In<sub>Mg</sub> in MgSn<sub>2</sub> [P-62m] (1 in 12) was studied in AM05, where its N(E) within ~0.4 eV of E<sub>F</sub> equals 0.496 states/eV per atom. Within GGA-PBEsol, InAlSbAs [P3m1] is found to have a V/N of 29 Å³ per atom. NbWGe2Si2 [C2/m] was studied in GGA-PBEsol, where its V/N equals 15 Å³ per atom. A (010) slab of In<sub>2</sub>S<sub>3</sub> [Fddd] (8.0 Å film) was studied in r²SCAN, where its avg. NN distance r<sub>NN</sub> equals 2.524 Å, its z<sub>max</sub> − z<sub>min</sub> of the slab's atomic positions equals 6.547 Å and its separation of the closest pair of atoms equals 2.473 Å. Within WC, a (110) slab of MnAu<sub>2</sub>Zn [Fm-3m] (6.6 Å film) is found to have a N(E) within ~0.2 eV of E<sub>F</sub> of 0.430 states/eV per atom, a DOS spin polarization near E<sub>F</sub> of -21.67 % and a maximum local spin moment of 4.127 μ_B. Within rMS-RPBEl, a (100) slab of PdPtGe [I-4m2] (9.9 Å film) is found to have an E<sub>vac</sub> − E<sub>F</sub> of 4.8 eV. Neutral Vac<sub>S</sub> (site 6 of 7) in NbW<sub>3</sub>S<sub>7</sub>Se [Cm] (24-atom cell) was studied in r²SCAN+D3(BJ)-ATM, where its N(E) within ~0.4 eV of E<sub>F</sub> equals 0.163 states/eV per atom. In<sub>Ga</sub> (site 1 of 2) in Zn<sub>3</sub>Ga<sub>2</sub>Ge<sub>3</sub>N<sub>8</sub> [Cmm2] (1 in 4) was studied in r²SCAN, where its N(E) within ~0.4 eV of E<sub>F</sub> equals 0.054 states/eV per atom. Within GGA-PBEsol, the (11-20) surface of BaSbAs [P3m1] (14.4 Å film) is found to have a N(E) within ~0.2 eV of E<sub>F</sub> of 0.450 states/eV per atom. Within PET-OMat-S (machine-learned potential), a (010) slab of HgZn<sub>4</sub>S<sub>2</sub>Te<sub>3</sub> [Cm] (4.1 Å film) is found to have a surface energy per unit area of 0.1 J m-2. IrCoPbO<sub>6</sub> [P-31m] was studied in GGA-PBEsol, where its ΔH<sub>f</sub> equals -0.9 eV/atom. Hf<sub>2</sub>CrMn<sub>3</sub> [R-3m] was studied in GGA-PBEsol, where its unit-cell edge length a equals 4.960 Å and its unit-cell parameter c equals 11.66 Å. WMoRh2Co4 [Amm2] was studied in optPBE-vdW, where its N(E) within ~0.4 eV of E<sub>F</sub> equals 0.839 states/eV per atom, its DOS spin polarization near E<sub>F</sub> equals -2.62 % and its maximum local spin moment equals 0.506 μ_B. Within HSE, neutral Vac<sub>O</sub> (site 1 of 4) in Co<sub>2</sub>P<sub>2</sub>O<sub>7</sub> [P2<sub>1</sub>/c] (44-atom cell) (remark: not the ground state) is found to have a calculated largest eigenvalue gap in the neighborhood of the Fermi level of 4.410 eV, a calculated HOMO-LUMO energy gap ΔE<sub>HL</sub> of 4.410 eV, a total magnetic moment per cell of 24 μ_B and a maximum local spin moment of 2.733 μ_B. Within HISS, a neutral Nb-on-Ru antisite (4-fold site) in Nb3Ru5B2 [P4/mbm] (40-atom cell) is found to have a N(E) within ~0.4 eV of E<sub>F</sub> of 0.226 states/eV per atom. Hf<sub>2</sub>ZrVN<sub>4</sub> [R3m] was studied in GGA-PBEsol, where its lowest ω<sub>opt</sub>(Γ) (< 0 if imaginary) equals 101.9 1/cm. Within GGA-PBEsol, a (10-10) slab of Ta<sub>4</sub>W<sub>5</sub> [P-3m1] (7.8 Å film) is found to have a N(E) within ~0.2 eV of E<sub>F</sub> of 0.976 states/eV per atom. Within PET-OMAD-S (machine-learned potential), neutral Vac<sub>Zr</sub> in Zr<sub>2</sub>Pd<sub>9</sub>Cu [P4/mmm] (24-atom cell, from the pure elements) is found to have a ΔE<sub>f</sub> of 5.1 eV. Within r²SCAN+D3(BJ), TiSn<sub>2</sub>Pt<sub>2</sub>Se<sub>10</sub> [C2/m] is found to have a unit-cell edge length a of 32.31 Å, a unit-cell edge length b of 3.733 Å, a unit-cell parameter c of 5.923 Å, a D<sub>calc</sub> of 6.811 g cm⁻³, an avg. NN distance r<sub>NN</sub> of 2.557 Å and an interaxial angle β in the conventional cell of 90.10 °. Neutral Si<sub>Mg</sub> in Mg<sub>3</sub>RhAl<sub>3</sub>Si<sub>2</sub> [P31m] (54-atom cell) was studied in SCAN, where its N(E) within ~0.4 eV of E<sub>F</sub> equals 0.316 states/eV per atom. Within r²SCAN, Ge<sub>In</sub> in SrMg<sub>5</sub>In<sub>2</sub> [Immm] (1 in 6) is found to have a unit-cell edge length a of 4.517 Å, a unit-cell edge length b of 8.472 Å, a unit-cell parameter c of 10.91 Å, a mean dopant–neighbour distance over the 7 closest atoms of 2.854 Å and a relative variation of the volume per atom of -2.230 %. Within r²SCAN, a (110) slab of La<sub>2</sub>InGa [Fm-3m] (13.5 Å film) is found to have an E<sub>vac</sub> − E<sub>F</sub> of 3.1 eV. Within TM, Fe<sub>12</sub>Si<sub>3</sub>Ge [Pm-3m] (remark: doubtful: it includes the strain energy of another functional's geometry) is found to have a mixing enthalpy with respect to Fm-3m Fe<sub>3</sub>Ge and Fm-3m Fe<sub>3</sub>Si of 1.889 meV per atom. Ca<sub>Ba</sub> (next to 12 Ag and 6 Au) in Ba<sub>2</sub>Au<sub>5</sub>Ag<sub>5</sub> [Pmmm] (1 in 4) was studied in r²SCAN, where its N(E) within ~0.4 eV of E<sub>F</sub> equals 0.359 states/eV per atom. Within r²SCAN, a neutral Mn-on-Rb antisite in Rb2Mn3Se4 [Ibam] (36-atom cell) (remark: not the ground state) is found to have a total magnetic moment per cell of 64 μ_B and a maximum local spin moment of 4.482 μ_B. Ti<sub>3</sub>MoGa<sub>2</sub> [P4/mmm] was studied in HSE, where its N(E) within ~0.4 eV of E<sub>F</sub> equals 0.416 states/eV per atom. NiPdGe [P-62m] was studied in r²SCAN, where its ΔH<sub>f</sub> equals -0.3 eV/atom. A (100) slab of LaNi<sub>2</sub>BiSb [P4/nmm] (9.1 Å film) was studied in MACE-MPA-0 (machine-learned potential), where its surface energy per unit area equals 0.7 J m-2. Within SevenNet-l3i5 (machine-learned potential), a (10-10) slab of Sc<sub>3</sub>Pt<sub>2</sub>Ag<sub>3</sub> [P-62m] (6.3 Å film) is found to have a surface energy per unit area of 1.4 J m-2. Measurements on AmI2 (P21/c) find a = 7.677, b = 8.311, c = 7.925 Å (diffraction, on the paper's own axes). AmI<sub>2</sub> [P2<sub>1</sub>/c] was studied in GGA-PBEsol, where its unit-cell edge length a equals 7.238 Å, its unit-cell edge length b equals 8.059 Å and its unit-cell parameter c equals 7.684 Å. P<sub>As</sub> in Zr<sub>4</sub>SnC<sub>2</sub>As [P-6m2] (1 in 4) was studied in GGA-PBEsol, where its substitution energy equals -0.4 eV. Within GGA-PBEsol, H-type La<sub>2</sub>Si<sub>2</sub>O<sub>7</sub> [P-1] is found to have a calculated largest eigenvalue gap in the neighborhood of the Fermi level of 4.838 eV and a calculated HOMO-LUMO energy gap ΔE<sub>HL</sub> of 4.838 eV.